[AM05] Pt3Pd (space group Cmmm), +0.5% uniaxial strain along [100]: electronic DOS in a window of about ±0.2 eV centered on the Fermi energy = 1.819 states/eV per atom
[PET-OMat-S (machine-learned potential)] RhCo2 (space group P-3m1, No. 164): average volume per atom = 12 Å^3/atom
[PET-MAD-S 1.6 (machine-learned potential)] CdCuF3 (space group P2/m, No. 10): lowest optical phonon frequency at Γ (imaginary shown as negative) = 40.31 cm⁻¹
[r²SCAN] Ti4AlInN2 (space group P-6m2): heat of formation = -1.3 eV atom⁻¹
[GGA-PBE] MoTaS4 (space group P-6m2, No. 187): electronic DOS in a window of about ±0.2 eV centered on the Fermi energy = 0.388 states/eV per atom
[GGA-PBE] Li2TaNbO6 (space group P4/m, No. 83), under 2 GPa pressure: average volume per atom = 11 Å^3/atom
[RPBE] TlAlPAs (space group P3m1, No. 156): bulk elastic modulus = 51 GPa
[PBE+D3(BJ)] SnReS2Se2 (space group P3m1), -1% biaxial strain in the (0001) plane: electronic DOS in a window of about ±0.4 eV centered on the Fermi energy = 0.503 states/eV per atom, energy relative to the unstrained structure = 3.158 meV/atom, mean biaxial stress (tension positive) = -1.867 GPa
[r²SCAN] rock-salt InN (space group Fm-3m): theoretical direct band gap = 1.254 eV [expt.: InN (P63mc): band gap 0.7 eV (photoluminescence)]
[GGA-PBE] Ag2Cu3InSn2 (space group Pm), at 1.5 GPa: electronic DOS in a window of about ±0.2 eV centered on the Fermi energy = 0.355 states/eV per atom
[GGA-PBEsol] orthorhombic LaYO3 (space group Pnma, No. 62), orthorhombic Pna2_1 symmetry before relaxation (remark: doubtful: it includes the strain energy of another functional's geometry): heat of formation = -3.6 eV atom⁻¹
[r²SCAN] SnGeSi (space group P3m1, No. 156), uniaxially strained by +1.2% along [0001]: lattice parameter a = 4.163 Å, lattice constant c = 10.37 Å, ρ = 4.683 g/cm3, average distance from each atom to its closest neighbor = 2.536 Å, smallest first-neighbour distance of germanium = 2.475 Å, largest Ge–ligand distance in the first coordination shell = 2.596 Å